Ti₃SrBa₂O₉ (Pm), neutral vacancy on the Ti sublattice (site 1 of 2), 30-atom cell, from the pure elements | GGA-PBEsol (remark: doubtful: it relaxed to a cell whose proportions differ from the given one's by over 8%) | formation energy 15.09 eV
B2 RuHf (Pm-3m) | PET-MAD-S 1.6 (machine-learned potential) | cell volume per atom 17.0 Å³ per atom [experiment: volume 16.77 Å³/atom (diffraction)]
Ca₄Sb₂Se(11-20) surface (P-6m2), 5.0 Å film | HSE06 | electron affinity (EA) 2.16 eV
ordered LaIn₀.₅Ga₅.₅ (Cm) | GGA-PBEsol | mean In–neighbor distance (5 nearest neighbors) 2.856 angstrom | mean Ga–neighbor distance (5 nearest neighbors) 2.658 angstrom
ZrMoN2 (P-6m2), (11-20) surface, 4.4 Å film | GGA-PBEsol | E_surf 2.48 J/m^2
HfGe2 (Cmcm), (001) surface, 7.5 Å film | GGA-PBE | computed E_gap 0.00 eV [experiment: bulk HfGe2 (Cmcm): band gap 0 eV (a metal, no gap)]
Ca, thin (110)-oriented layer, about 14 Å thick, with Mg for the outermost Ca | GGA-PBE | density of electronic states g(E) within roughly 0.2 eV on either side of the Fermi level 1.074 states/eV per atom
ThGeO4 (I41/amd), (110) surface, 12.8 Å film | HSE06+D3(BJ) | electron affinity (EA) 2.91 eV